DFT-r2SCAN run on ScWMo2 [Fm-3m] finished: calculated band gap = 0.00 eV
DFT-r2SCAN run on HfIrSi [Pnma] finished: shear modulus = 124 GPa, Young's modulus = 314 GPa
r2SCAN+rVV10 run on Cs2MgTiO4 [Pca21] finished: density = 4.48 g/cm³, energy above competing phases = 24 meV/atom, cohesive energy = 5.20 eV/atom
r2SCAN+U run on NiCoO2 [R-3m] finished: density = 6.38 g/cm³, energy above competing phases = 341 meV/atom, states at Fermi level = 0.22 per eV per atom
DFT-r2SCAN run on Ir2Cd3 [P4132] finished: formation energy = 0.05 eV per atom
DFT-r2SCAN run on GaVO4 (gallium vanadate) [P3121] finished: formation energy = -2.31 eV per atom
DFT-r2SCAN run on RhPdGa2 [P4/mmm] finished: formation energy = -0.60 eV per atom
r2SCAN+rVV10 run on Bi2ThO4Te [P4/mmm], (1 0 2)-oriented surface finished: surface energy = 0.74 J/m²
DFT-HSE06 run on MgCdTe2 [P-4m2] finished: calculated band gap = 2.37 eV
r2SCAN+rVV10 run on HgBe7Te8 [Pm] finished: formation energy = -0.39 eV per atom
DFT-HSE06 run on K2Zn2O3 [P21/c] finished: calculated least direct gap = 3.15 eV
DFT-r2SCAN run on MgO2 [Pa-3] finished: formation energy = -1.87 eV per atom; vs measured: formation enthalpy = -148.9 kcal/mol (298 K)
r2SCAN+rVV10 run on TlSbTe2 (thallium antimony telluride) [R-3m] finished: shear modulus = 22 GPa, Young's modulus = 54 GPa
r2SCAN+rVV10 run on PdW4Mo3S14 [R3] finished: density = 6.38 g/cm³, energy above competing phases = 53 meV/atom, cohesive energy = 5.36 eV/atom
r2SCANh run on Y8Al16PN23 [Pm] finished: density = 4.08 g/cm³
DFT-r2SCAN run on CaTaN2 [Fd-3m], interstitial He finished: binding energy of one added He atom = -2.13 eV, volume that one added He atom takes up = 3.7 Å³, change of the cell's net moment with one He atom added = 0.00 μB
DFT-r2SCAN run on VNiPt [Cmcm], (1 3 1)-oriented surface finished: work function = 4.81 eV
DFT-r2SCAN run on PdHf4Zr3O16 [P1], (0 1 0)-oriented surface (remark: may be polar) finished: surface energy = 1.38 J/m²
r2SCAN+rVV10 run on LiAl5Sb4Te2 [C2] finished: magnetic moment = 0.00 μB per atom
DFT-HSE06 run on Li2PbGeS4 [I-42m] finished: calculated band gap = 3.05 eV; vs measured: optical gap = 2.41 eV (reported as an indirect gap, at an unstated temperature)
DFT-r2SCAN run on Gd2Si2O7 (gadolinium pyrosilicate) [C2/m] finished: density = 5.42 g/cm³, energy above competing phases = 9 meV/atom, cohesive energy = 6.80 eV/atom; vs measured: Gd2Si2O7 (Pna21): density = 5.33 g/cm³ (directly measured density)
DFT-PBEsol run on SrIrSi4 [Pmma] finished: formation energy = -0.32 eV per atom
DFT-r2SCAN run on CsSc4Ir12Be2Ge2 [I4/mmm] finished: magnetic moment = 0.00 μB per atom
DFT-HSE06 run on Na2PdPtIn [Cc] finished: calculated band gap = 0.00 eV
DFT-r2SCAN run on cubic perovskite BaMoO3, (1 1 0)-oriented surface finished: surface energy = 1.40 J/m²
DFT-r2SCAN run on La2HfO5 [Pnma] finished: density = 6.79 g/cm³, energy above competing phases = 30 meV/atom, cohesive energy = 7.32 eV/atom
DFT-r2SCAN run on Li2HgCl4 [Fd-3m] finished: volume = 21.9 Å³ per atom
r2SCAN+rVV10 run on GeSi7 [I213] finished: magnetic moment = 0.00 μB per atom
r2SCAN+rVV10 run on Mg11Al2O2(NH)2(CN2)9Cl2 [P-3m1], (0001)-oriented surface (remark: the crystal distorts in a learned potential) finished: semilocal electron affinity = 0.84 eV, semilocal ionisation energy = 1.33 eV
DFT-r2SCAN run on Hf2ZrO6 [P42/mnm] finished: magnetic moment = 0.00 μB per atom
DFT-PBEsol run on SrGeN2 [P212121] finished: formation energy = -0.67 eV per atom
r2SCAN+rVV10 run on wurtzite cadmium telluride [P63mc] finished: magnetic moment = 0.00 μB per atom